fluorite-type PtGa2 (Fm-3m), +0.8% biaxial strain in the (001) plane
functional: SevenNet-0 (machine-learned potential)
volume: 18.0 Å³/atom
observed: unstrained PtGa2 (Fm-3m): volume = 17.21 Å³/atom (diffraction)

Na3BaLuSe4 (P-43m)
functional: GGA-PBEsol
volume: 32.6 Å³/atom

GaAlAs2 (P3m1), +0.75% biaxial strain in the (0001) plane
functional: GFN1-xTB (tight binding)
volume: 23.1 Å³/atom

Cd3MgS2Se2 (P3m1)
functional: MACE-MPA-0 (machine-learned potential)
volume: 27.5 Å³/atom

rocksalt LaAs, at 1 GPa
functional: GGA-PBEsol
volume: 28.2 Å³/atom
observed: LaAs (Fm-3m) at ambient pressure: volume = 28.72 Å³/atom (diffraction)

HfGeSi4N8 (I-4), +0.5% uniaxial strain along [001]
functional: GFN1-xTB (tight binding)
volume: 11.3 Å³/atom

orthorhombic Ti2WMoSi4 (#25), -3% biaxial strain in the (001) plane
functional: MACE-MPA-0 (machine-learned potential)
remark: doubtful: it relaxed to a cell whose proportions differ from the given one's by over 8%
volume: 15.0 Å³/atom

cubic Rb3Bi (#225), at 2 GPa
functional: DFT-LDA
volume: 36.7 Å³/atom

cubic LaPb3 (#221)
functional: PET-OMat-S (machine-learned potential)
volume: 30.9 Å³/atom
observed: volume = 29.52 Å³/atom (diffraction)

tetragonal Na3Cl2Br (#139), +3% biaxial strain in the (110) plane
functional: PW91
volume: 26.0 Å³/atom

tetragonal In4P2AsSb (#115), +0.75% biaxial strain in the (001) plane
functional: GFN1-xTB (tight binding)
volume: 28.8 Å³/atom

tetragonal Ca2BiTaO6 (#123)
functional: GGA-PBE
volume: 15.2 Å³/atom

monoclinic SiC (#8)
functional: GFN1-xTB (tight binding)
volume: 11.9 Å³/atom
observed: SiC (51-layer polytype, R3m): volume = 10.34 Å³/atom (diffraction)

monoclinic SrAg4PbO4 (#5)
functional: MACE-MPA-0 (machine-learned potential)
volume: 19.0 Å³/atom

tetragonal K2ZnF2Cl2 (#139)
functional: GGA-PBEsol
volume: 22.5 Å³/atom

monoclinic Si (#12), at 10 GPa
functional: GGA-PBEsol
volume: 14.0 Å³/atom
observed: Si (Fd-3m) at ambient pressure: volume = 20.02 Å³/atom (diffraction)

cubic MgLiBi (#216)
functional: GGA-PBEsol
volume: 22.6 Å³/atom

monoclinic CuMn2BiTe4 (#8), +4.5% biaxial strain in the (010) plane
functional: GGA-PBE
volume: 34.1 Å³/atom

orthorhombic Ga3PAs2 (#25), +2% biaxial strain in the (100) plane
functional: PET-OMat-S (machine-learned potential)
volume: 23.5 Å³/atom

orthorhombic MgZn2Te3 (#44), +3% biaxial strain in the (001) plane
functional: PET-OMAD-S (machine-learned potential)
volume: 30.4 Å³/atom

K3RbSeO4 (R3m)
functional: MACE-MPA-0 (machine-learned potential)
volume: 25.4 Å³/atom

tetragonal BaZnAsF (#129)
functional: GGA-PBEsol
volume: 20.9 Å³/atom

hexagonal ZnTe (#186), -1.5% biaxial strain in the (0001) plane
functional: PET-MAD-S 1.6 (machine-learned potential)
volume: 27.9 Å³/atom
observed: unstrained ZnTe (P63mc): volume = 27.59 Å³/atom (diffraction)

tetragonal Hg2STe (#129), at 3 GPa
functional: AM05
volume: 23.2 Å³/atom

monoclinic MgZn2O3 (#9)
functional: rigid-ion Morse (force field)
volume: 11.8 Å³/atom

tetragonal NaMnAs (#129), -1.2% biaxial strain in the (110) plane
functional: DFT-LDA
volume: 17.9 Å³/atom
observed: unstrained NaMnAs (P4/nmm): volume = 20.87 Å³/atom (diffraction)

cubic CaSi2 (#225)
functional: r²SCAN
volume: 24.2 Å³/atom
observed: CaSi2 (P-3m1): volume = 22.25 Å³/atom (diffraction)

InSc2BN4 (P3m1)
functional: PET-OMat-S (machine-learned potential)
volume: 13.1 Å³/atom

tetragonal TaSF2 (#123), +1% biaxial strain in the (001) plane
functional: PET-MAD-S 1.6 (machine-learned potential)
volume: 19.7 Å³/atom

tetragonal SrCaTi2O6 (#121)
functional: GGA-PBE
volume: 11.8 Å³/atom

hexagonal Cd2BiCl (#187)
functional: RPBE
volume: 35.4 Å³/atom

rhombohedral CdSnS3 (#160), -3% uniaxial strain along [1-100]
functional: DFT-LDA
volume: 20.4 Å³/atom